DFT results

When LiNO3 in R-3c (+1.5% uniaxial strain along [1-100]) is calculated with DFT-PBEsol, the lowest optical phonon at the zone centre (negative if imaginary) is 126.8 cm⁻¹, the mean electronic relative permittivity is 2.703 and the long-wavelength refractive index (mean over directions) is 1.644. Measurements on unstrained LiNO3 (trigonal, R-3c) find a refractive index of 1.435 (at 589 nm, least principal value).
We ran DFT (LDA) on Ni7Pd2 in #162 (remark: doubtful: it includes the strain energy of another functional's geometry) and found that its formation energy is 0.1 eV/atom.
When Ti3Ni4 in #139 is calculated with DFT-HSE06, the density of states within about 0.2 eV of the Fermi level is 0.627 states/eV per atom.
When YNiPb in #194 is calculated with HSE12s+SOC, the volume is 21 Å³/atom.
When TaCoSi in #111 is calculated with DFT-PBEsol, the formation energy is -0.3 eV/atom.
When Ca8Pt in #225 is calculated with DFT-HSE06 (remark: doubtful), the density of states within about 0.2 eV of the Fermi level is 0.695 states/eV per atom.
When Zr2CoZn in #123 (at the lattice parameters of Ti2CoZn) is calculated with rMS-RPBEl, the density of states within about 0.2 eV of the Fermi level is 0.717 states/eV per atom and the mean Fermi velocity is 3.375 10⁵ m/s.
When delafossite LaCuO2 ((10-10) biaxial strain, ε = -1.6%) is calculated with PET-OMat-S (machine-learned potential), the volume is 18 Å³/atom. Experimentally, unstrained LaCuO2 (R-3m) has a volume of 18.10 Å³/atom (diffraction).